{"formula": "klockmannite cupric selenide", "measured": "volume = 19.31 Å³/atom (diffraction)", "xc": "MS2", "atomic volume [Å³/atom]": 20}
{"formula": "A15 triniobium germanide", "xc": "LAK", "heat of formation [eV atom⁻¹]": -0.3}
{"formula": "potassium ytterbium double tungstate", "sg": "C2/c", "xc": "rev-vdW-DF2", "heat of formation [eV atom⁻¹]": -2.6}
{"formula": "W10O29", "sg": "P2/m", "measured": "formation enthalpy = -16200 kJ/mol for W20O58 (monoclinic)", "xc": "LDA", "heat of formation [eV atom⁻¹]": -2.5}
{"formula": "In2Li2S6Si", "sg": "Cc", "case": "structure relaxed at the r²SCAN level", "measured": "band gap = 3.61 eV", "xc": "G₀W₀@r²SCAN, plus r²SCAN's shift by spin-orbit coupling", "calculated energy band gap [eV]": 3.9}
{"formula": "ilmenite nickel titanium trioxide", "sg": "R-3", "xc": "RPBE", "remark": "the highest polar mode's", "TO phonon wavenumber at the Brillouin zone centre [1/cm]": 626}
{"formula": "nickel hexathiohypodiphosphate", "sg": "C2/m", "measured": "optical gap = 1.8 eV (roughly, the onset of absorption above weak d–d peaks, between 10 and 400 K, by spectroscopic ellipsometry, on a single crystal)", "xc": "r²SCAN", "calculated smallest direct gap [eV]": 1.76}
{"formula": "rocksalt lanthanum monosulphide", "sg": "Fm-3m", "xc": "PBE+D3", "TO phonon wavenumber at the Brillouin zone centre [1/cm]": 267}
{"formula": "CsInTe2", "sg": "C2/c", "xc": "SCAN", "heat of formation [eV atom⁻¹]": -0.9}
{"formula": "Ca5(PO4)3F", "sg": "P63/m", "measured": "shear modulus = 46.4 GPa (apatite, powder, natural mineral, isotropic compact, extrapolated from high pressure to full density, ultrasonic wave propagation), Young's modulus = 120 GPa (fluorapatite, mineral, ultrasonic), Poisson's ratio = 0.27 (fluorapatite), C11 = 143.4 GPa (fluorapatite, single crystal, 298 K), C12 = 44.5 GPa (fluorapatite, single crystal, 298 K), C13 = 56 GPa (fluorapatite, 298 K)", "xc": "revTPSS", "shear modulus of a randomly oriented polycrystal [GPa]": 43.6, "orientation-averaged Young's modulus [GPa]": 112, "polycrystalline Poisson's ratio ν": 0.285, "C11 [GPa]": 141, "C12 [GPa]": 42.7, "C13 [GPa]": 62.3}
{"formula": "rocksalt lanthanum monophosphide", "sg": "Fm-3m", "measured": "a = 6.025 Å (NaCl type)", "xc": "HSE06+D3", "lattice constant a [Å]": 5.957}
{"formula": "orthorhombic plumbous bromide", "measured": "formation enthalpy = -278.7 kJ/mol (standard enthalpy quoted from a thermochemical table)", "xc": "PBE0", "heat of formation [eV atom⁻¹]": -1.0}
{"formula": "B3Ca5FO9", "sg": "Cm", "xc": "r²SCAN", "heat of formation [eV atom⁻¹]": -3.2}
{"formula": "rocksalt lead monoselenide", "measured": "smallest direct gap = 0.29 eV (rocksalt, 300 K)", "xc": "HSE06, corrected for spin-orbit coupling", "calculated smallest direct gap [eV]": 0.20}
{"formula": "NiAs-type PtSn", "sg": "P63/mmc", "measured": "a = 4.111, c = 5.446 Å (niggliite)", "xc": "r²SCAN", "lattice constant a [Å]": 4.138, "c-axis lattice parameter [Å]": 5.484}
{"formula": "spinel zinc cobaltite", "measured": "ZnCo2O4 (Fd-3m): optical gap = 2.26 eV (film, optical transmission)", "xc": "optB86b-vdW", "calculated smallest direct gap [eV]": 0.81}
{"formula": "corundum (aluminum(III) oxide)", "measured": "shear modulus = 159 GPa (ceramic, 99.9% alumina, ivory grade), Young's modulus = 390 GPa (99% Al2O3 ceramic), Poisson's ratio = 0.25 (ruby), C11 = 496 GPa (α, single crystal), C12 = 163 GPa (corundum, single crystal, adiabatic), C13 = 112.2 GPa (trigonal, single crystal, 300 K)", "xc": "LAK", "shear modulus of a randomly oriented polycrystal [GPa]": 170, "orientation-averaged Young's modulus [GPa]": 418, "polycrystalline Poisson's ratio ν": 0.231, "C11 [GPa]": 510, "C12 [GPa]": 161, "C13 [GPa]": 118}
{"formula": "lithium azide", "sg": "C2/m", "measured": "a = 5.627, b = 3.319, c = 4.979 Å (on the paper's own axes)", "xc": "HSE06+D3", "lattice constant a [Å]": 5.496, "lattice parameter b [Å]": 3.280, "c-axis lattice parameter [Å]": 4.841, "interaxial angle β [deg]": 105.47}
{"formula": "Heusler Co2FeGe", "measured": "ordered moment = 2.56 μB (for Fe, 5 K, powder neutron diffraction)", "xc": "vdW-DF3-opt2", "Co spin moment [Bohr magnetons]": 1.35, "Fe spin moment [Bohr magnetons]": 2.79}
{"formula": "rhombohedral antimony(III) iodide", "measured": "band gap = 2.2 eV", "xc": "SCAN", "calculated energy band gap [eV]": 2.2}
{"formula": "langasite-type strontium tantalum gallium silicate", "measured": "a = 8.293, c = 5.077 Å (single crystal, single-crystal X-ray diffraction)", "xc": "BLYP", "lattice constant a [Å]": 8.503, "c-axis lattice parameter [Å]": 5.165}
{"formula": "B3Cd4GdO10", "sg": "Cm", "xc": "revPBE", "lattice constant a [Å]": 8.114, "lattice parameter b [Å]": 16.136, "c-axis lattice parameter [Å]": 3.587, "interaxial angle β [deg]": 100.74}
{"formula": "alpha-cuprous thiocyanate", "xc": "r²SCAN-L", "heat of formation [eV atom⁻¹]": 0.1}
{"formula": "rocksalt burnt lime", "measured": "band gap = 6.9 eV (rocksalt)", "xc": "HSE06+D3", "calculated energy band gap [eV]": 5.3}
{"formula": "C40 tantalum disilicide", "measured": "volume = 14.47 Å³/atom (diffraction)", "xc": "optB88-vdW", "atomic volume [Å³/atom]": 15}
{"formula": "NaO10Te4Y", "sg": "P42/nbc", "case": "structure relaxed at the r²SCAN level", "xc": "PBE0", "calculated energy band gap [eV]": 5.2}
{"formula": "LiBO2", "sg": "P21/c", "measured": "optical gap = 7.56 eV (vacuum-UV transmission cutoff)", "xc": "HSE06+D3", "calculated smallest direct gap [eV]": 7.72}
{"formula": "zincblende gallium mononitride", "sg": "F-43m", "measured": "highest zone-centre phonon = 552 cm⁻¹", "xc": "HSEsol", "remark": "without LO-TO splitting", "maximum zone-center phonon frequency (no LO-TO splitting) [1/cm]": 564}
{"formula": "Tl-2212 (TBCCO-2212)", "xc": "revTPSS", "Cu spin moment [Bohr magnetons]": 0.00}
{"formula": "B1 manganous oxide", "measured": "zone-centre LO phonon = 552 cm⁻¹ (rocksalt, 298 K, IR reflectance)", "xc": "PBE+D3", "remark": "D3 may have made this false", "ω_max(Γ) with LO-TO splitting [1/cm]": 419, "longitudinal optical phonon frequency at the Γ point [1/cm]": 419}
{"formula": "MoO7TeZn2", "sg": "P21", "xc": "vdW-DF-cx", "lattice constant a [Å]": 5.166, "lattice parameter b [Å]": 8.373, "c-axis lattice parameter [Å]": 7.222, "interaxial angle β [deg]": 99.27}
{"formula": "KTP-type thallium titanyl phosphate", "xc": "HSE06+D3", "remark": "D3 may have made this false", "calculated energy band gap [eV]": 4.1}